Computed values

Compound, Symmetry, Method, Result, experiment
InGeI3, R3c, TASK, theoretical excess of the least direct gap over the band gap in TASK 0.02 eV, -
Ti4O3N, Pm-3m, r²SCAN+DMFT at 600 K with no U on the anions, "weight of the conductivity under 0.5 eV by DMFT, as a share of the bands' 78 %; daylight transmittance of a 10 nm film by DMFT 58 %; solar absorptance of a metal's flat surface by DMFT 15 %; absorption coefficient at 633 nm by DMFT 71.5 per μm; reflectance at 633 nm by DMFT 87 %; paramagnet's gap in DMFT's optics 0.0 eV", -
ZnTiGe, P4/nmm, r²SCAN, bulk modulus 112 GPa, -
scheelite-type NaIO4, I41/a, r²SCAN+rVV10, volume 13.5 Å³/atom, volume 14.18 Å³/atom (diffraction)
NiLa2I, P63/mmc, GGA-PBEsol, formation energy -0.72 eV/atom, -
WHg2O4, Pc, "r²SCAN with independent particles and HSE06's gap, at 589 nm", "birefringence at 589 nm, if that lies below the direct gap 0.541; refractive index at 589 nm, if that lies below the direct gap 2.50", -
PdCa2Na7(101) slab, P4/mmm, r²SCAN, surface energy 0.36 J/m2, -
ordered NbGa1.5Al2.5Si, P321, GGA-PBEsol, theoretical band gap 0.00 eV, -
GaTi3O, Cmcm, r²SCAN, volume 13.4 Å³/atom, -
Ti6NbCN6, P63/mmc, r²SCAN, bulk modulus 297 GPa, -
BiMg3Sb5, I212121, r²SCAN+rVV10, formation energy -0.21 eV/atom, -
AlZn2AgSe4, I-42m, Boltzmann equation in the hybrid HSE06, "share of the lattice thermal conductivity that is tunnelling between modes at 300 K by the Boltzmann equation in HSE06 2.83 %; ratio of the best direction's lattice thermal conductivity to the worst's at 300 K by the Boltzmann equation in HSE06 1.10; lattice thermal conductivity in its worst direction at 300 K by the Boltzmann equation in HSE06 3.36 W/(m K); mean width of the phonons, as a share of their frequency, at 300 K by the Boltzmann equation in HSE06 1.82 %; mean lattice thermal conductivity at 300 K by the Boltzmann equation in HSE06 3.59 W/(m K); mean lattice thermal conductivity in HSE06 at 300 K in grains of 20 nm 1.18 W/(m K)", -